Simulation summary

GGA-PBE predicts that face-centered cubic silver has a unit-cell edge length a of 4.144 Å, a density of 10.07 g/cm3, a mean nearest-neighbour distance of 2.930 Å and a shortest interatomic contact of 2.930 Å. As measured, it has a = 4.085 Å (fcc) and a density of 10.5 g/cm³ (bulk).
PET-OMat-S (machine-learned potential) gives an As atom occupying a Te lattice site (As<sub>Te</sub>) in ordered CdSe<sub>0.5</sub>Te<sub>0.5</sub> [#115] ((001)-oriented, in-plane biaxial strain of -2.4%, 1 of 8 sites doped) a ΔE<sub>sub</sub> of 1.06 eV.
SevenNet-0 (machine-learned potential) gives titanium orthosilicate [#31] an atomic volume of 9.3 Å³ per atom.
PBE+D3(BJ) gives a 2D form of ZrSnS<sub>4</sub> [#10] (2 monolayers) an electron affinity χ of 6.35 eV.
vdW-DF-cx gives a neutral Ag-on-Li antisite defect (Ag<sub>Li</sub>) in LiAgTa<sub>2</sub>O<sub>6</sub> [#146] (supercell size: 40 atoms, reference: pure elements) (remark: doubtful: it includes the strain energy of another functional's geometry) a ΔE<sub>f</sub> of 3.68 eV.
HSE06@PBE gives a (010)-oriented surface of ordered AlAs<sub>0.75</sub>Sb<sub>0.25</sub> [#8] (4.1 Å thick film) an E<sub>vac</sub> − E<sub>VBM</sub> of 5.91 eV.
optB88-vdW predicts that a (11-20)-oriented surface of CaCuP [#194] (6.0 Å thick film) has an E<sub>vac</sub> − E<sub>VBM</sub> of 4.03 eV.
r²SCAN predicts that a (100)-oriented surface of orthorhombic PdSn (12.2 Å thick film) (remark: doubtful) has a DOS near E<sub>F</sub> (about ±0.2 eV) of 0.360 states/eV per atom.